Calculated properties

| formula | symmetry | case | method | remark | calculated Eg [eV] | measured |
|---|---|---|---|---|---|---|
| Al4NAs2P | I-4 | - | HSE | - | 1.57 | - |
| CdMg3Te4 | P-43m | uniaxial strain ε = -1.5% along [111] | WC | - | 1.84 | CdMg3Te4 (alloy, F-43m): band gap = 2.8 eV (film) |
| Al2GaInN4 | R-3m | external pressure of 20 GPa | HSE | - | 3.99 | - |
| BeS | P4/nmm | - | AK13 | - | 4.71 | BeS (F-43m): band gap = 5.5 eV |
| chalcopyrite P2SiZn | - | - | AM05 | - | 1.23 | band gap = 2.1 eV (chalcopyrite, earlier experiments on single crystals) |
| AgSbSi | R3m | - | QSGW | - | 1.31 | - |
| AgAu2In2Sn | P-4m2 | - | GGA-PBEsol | - | 0.00 | - |
| S2Se4SnZr2 | C2 | constrained to the SnPt2S2Se4 lattice | r2SCAN+rVV10 | doubtful: the gap is so narrow that the bands may be crossed or inverted | 0.10 | - |
| Pd3PtW2 | Pmm2 | constrained to the Nb2PtPd3 lattice | HSE | - | 0.00 | - |
| NiO6Sn2Zn | R3 | - | HSE | - | 3.21 | - |
| Lu3InS6 | R3 | - | r2SCANh | - | 2.86 | - |
| AsBaCa2P | P4mm | - | HSE | - | 2.36 | - |
| F7InLuSc | Amm2 | - | HSE | - | 5.02 | - |
| ScAgCuGa | F-43m | - | HSE | - | 0.00 | - |
| CCdN2 | R-3m | (11-20)-plane biaxial strain: +1.6% | HSE | - | 3.50 | - |
| RuCuBi2O6 | R3 | at 6 GPa | HSE | not the ground state; doubtful | 0.75 | - |
| InN2Y | I-42d | - | HSE12 | - | 2.71 | - |
| Ba2F6Mg | I4/mmm | (001)-plane biaxial strain: +1.5% | PBEsol+D3 | - | 6.79 | - |
| SeZn | P4_2/mnm | - | r²SCAN | - | 2.01 | SeZn (F-43m): band gap = 2.7 eV (p-type) |
| CrGe2 | Fmmm | - | vdW-DF3-opt1 | - | 0.00 | - |
| CN2Nb4Ta2 | C2 | - | HSE12s | - | 0.00 | - |
| Br2Cl2Cs2Pt | Pmm2 | - | LAK | - | 2.11 | - |
| MgCdO2 | Pmmn | - | r²SCAN | - | 1.65 | - |
| CoHfSc | Ima2 | - | r²SCAN | - | 0.00 | - |
| F | I4/m | external pressure of 1 GPa | rVV10 | - | 2.48 | - |
| GaNbPd | I4mm | - | r2SCAN+SOC | - | 0.00 | - |
| O2Si | Ibam | -3.6% axial strain along [100] at fixed cross-section | HSE | - | 7.71 | unstrained O2Si (phase not stated): band gap = 9.0 eV (300 K) |
| 3R-WS2 | R3m | - | GFN1-xTB (tight binding) | doubtful: it relaxed to a cell whose proportions differ from the given one's by over 8% | 1.83 | optical gap = 2.07 eV (3R) |
| C2ClNO | P-1 | external pressure of 3 GPa | HSE06+D3(BJ) | - | 4.59 | - |
| HfZrRh2As2 | R3m | on the lattice of HfZrRh2Sb2 | LDA | - | 0.24 | - |
| ScMo5 | C2/m | -0.75% biaxial strain in the (001) plane | HSEsol | - | 0.00 | - |
| Au6Fr2S3Se | Cm | - | r2SCAN0 | - | 3.40 | - |